{"compound": "Mn₂SBr₂", "space_group": "P3̄m1", "method": "r²SCAN+rVV10", "calculated smallest direct gap [eV]": 2.52}
{"compound": "Y₂ZnGeO₆", "space_group": "C2/c", "method": "r2SCAN", "calculated smallest direct gap [eV]": 3.78}
{"compound": "YMgAsS", "space_group": "P3m1", "method": "HSE06", "calculated smallest direct gap [eV]": 3.09, "calculated band gap in the presence of spin-orbit coupling [eV]": 1.88}
{"compound": "BiCuO₃", "space_group": "R3c", "method": "r²SCAN+U", "calculated smallest direct gap [eV]": 0.62}
{"compound": "CrMoO₅", "space_group": "P1̄", "method": "r²SCAN+U", "calculated smallest direct gap [eV]": 0.54}
{"compound": "Rb₃OI", "space_group": "Pm3̄m", "method": "HSE06", "calculated smallest direct gap [eV]": 1.71}
{"compound": "AgCuFe₂Te₄", "space_group": "I4̄", "method": "HSE06", "calculated smallest direct gap [eV]": 1.09, "calculated band gap in the presence of spin-orbit coupling [eV]": 0.91}
{"compound": "GaO(CO2)F", "space_group": "P63mc", "method": "r²SCAN+rVV10", "calculated smallest direct gap [eV]": 4.95}
{"compound": "Sr₂YMnO₅", "space_group": "Pmma", "method": "r²SCAN+U", "calculated smallest direct gap [eV]": 1.39}
{"compound": "AlVO₃", "space_group": "R3c", "method": "r²SCANh", "calculated smallest direct gap [eV]": 2.13, "ρ_calc [g cm⁻³]": 4.52, "energy relative to competing phases [meV per atom]": 43}
{"compound": "BSe", "space_group": "R-3m", "method": "HSE06", "calculated smallest direct gap [eV]": 3.94, "calculated band gap in the presence of spin-orbit coupling [eV]": 2.63}
{"compound": "Bi₂IrSe₅", "space_group": "P2₁/m", "method": "HSE06+D3", "calculated smallest direct gap [eV]": 1.21, "ρ_calc [g cm⁻³]": 8.62}
{"compound": "HoOF", "space_group": "R-3m", "method": "HSE06", "remark": "4f levels left out", "calculated smallest direct gap [eV]": 6.79}
{"compound": "CrPoI", "space_group": "F4̄3m", "method": "HSE06", "calculated smallest direct gap [eV]": 1.37}
{"compound": "Ca₂SiO₄", "space_group": "P2₁2₁2₁", "method": "HSE06", "calculated smallest direct gap [eV]": 6.17}
{"compound": "AgZn₂InSe₄", "space_group": "P3m1", "method": "HSEsol", "calculated smallest direct gap [eV]": 1.40, "ρ_calc [g cm⁻³]": 5.99, "energy relative to competing phases [meV per atom]": 46}
{"compound": "Cu₂Co₂O₃", "space_group": "Amm2", "method": "r²SCAN+U", "calculated smallest direct gap [eV]": 1.11}
{"compound": "K3MnCrO8", "space_group": "R3m", "method": "HSE06", "calculated smallest direct gap [eV]": 2.05}
{"compound": "Cs₂Ga₆Ge₃Te₁₄", "space_group": "P3̄m1", "method": "HSE06", "calculated smallest direct gap [eV]": 1.24, "calculated band gap in the presence of spin-orbit coupling [eV]": 0.98}
{"compound": "CuSO₄·3H₂O", "space_group": "Cc", "method": "HSE06", "calculated smallest direct gap [eV]": 4.37}
{"compound": "SrAcFeReO6", "space_group": "P4/mmm", "method": "r²SCAN+U", "calculated smallest direct gap [eV]": 1.57, "calculated band gap in the presence of spin-orbit coupling [eV]": 1.23}
{"compound": "BaPbCr₂O₅", "space_group": "P1̄", "method": "r²SCAN+U", "calculated smallest direct gap [eV]": 1.86}
{"compound": "rhombohedral Cr2S3", "space_group": "R-3", "method": "HSE06", "calculated smallest direct gap [eV]": 1.40, "experiment": "band gap = 0.98 eV (powder, UV-Vis absorption)"}
{"compound": "TlAuO2", "space_group": "Cmcm", "method": "HSE06", "calculated smallest direct gap [eV]": 2.49, "calculated band gap in the presence of spin-orbit coupling [eV]": 2.12}
{"compound": "ScAlTiO₅", "space_group": "P1̄", "method": "r2SCAN", "calculated smallest direct gap [eV]": 3.52}
{"compound": "LuCuZnAs₂", "space_group": "P3m1", "method": "HSE06", "calculated smallest direct gap [eV]": 1.29}
{"compound": "Mg₃VO₄", "space_group": "Pm3̄m", "method": "HSE06", "calculated smallest direct gap [eV]": 3.41, "ρ_calc [g cm⁻³]": 4.11, "energy relative to competing phases [meV per atom]": 12}
{"compound": "Li₅GaS₄", "space_group": "P4̄2m", "method": "r²SCANh", "calculated smallest direct gap [eV]": 3.50, "calculated band gap in the presence of spin-orbit coupling [eV]": 3.34, "ρ_calc [g cm⁻³]": 2.26, "energy relative to competing phases [meV per atom]": 102}
{"compound": "Al₃Sn₂F₁₇", "space_group": "Cm", "method": "HSE06", "calculated smallest direct gap [eV]": 6.33}
{"compound": "La₂Fe₃O₇", "space_group": "P2₁", "method": "HSE06", "calculated smallest direct gap [eV]": 2.50}
{"compound": "K3Ni3GeTa3O17", "space_group": "P3m1", "method": "HSE06", "calculated smallest direct gap [eV]": 2.11}
{"compound": "LiNbO3-type FeScO₃", "method": "HSE06", "calculated smallest direct gap [eV]": 4.12}